DFT results

Li₂ZrMoO₆ (R3, No. 146) was studied in r²SCAN+U, where its atomic volume equals 10.7 A^3/atom.
Ru₄ZnSi₃ (P4/nbm, No. 125) was studied in r2SCAN, where its atomic volume equals 12.6 A^3/atom.
Hf₄NbTe₄ (I4/m, No. 87) was studied in r²SCAN+rVV10, where its atomic volume equals 23.6 A^3/atom.
GeSiBr (P6₃/mmc, No. 194) was studied in rev-vdW-DF2, where its atomic volume equals 26.1 A^3/atom.
Mg₂Ni₄SiO₈ (I4/mmm, No. 139) was studied in r²SCAN+U, where its atomic volume equals 9.5 A^3/atom.
Within vdW-DF3-opt2, monoclinic As₂Te₃ is found to have an atomic volume of 28.6 A^3/atom. When As2Te3 (C2/m) is measured, the volume is 28.45 Å³/atom (diffraction).
Within r²SCAN+rVV10, KIn₂Sb₂ (R3̄m, No. 166) is found to have an atomic volume of 35.2 A^3/atom.
Within r²SCAN+rVV10, TaO2 (C2/m) is found to have an atomic volume of 11.4 A^3/atom. Measurements on TaO2 (I41/a) find a volume of 11.31 Å³/atom (diffraction).